First-principles data

Within PBEsol+D3(BJ), ordered MgS0.8Se0.2 in I-4m2 is found to have an E_form of -1.5 eV per atom. FeCo6Pt7 in P4/mmm (-0.5% (001) biaxial strain) was studied in DFT-PBE, where its total magnetic moment per atom equals 1.2 μB per atom. Within GLLB-SC, ordered Mg0.5Zn0.5O in P3m1 (+1.5% (0001) biaxial strain) is found to have a calculated E_g of 3.9 eV. In the lab, Mg0.5Zn0.5O (alloy, P63mc) shows a band gap of 4.5 eV (film). Within HSE06@PBE, SiCO4 in P21 is found to have a calculated E_g^dir of 8.473 eV.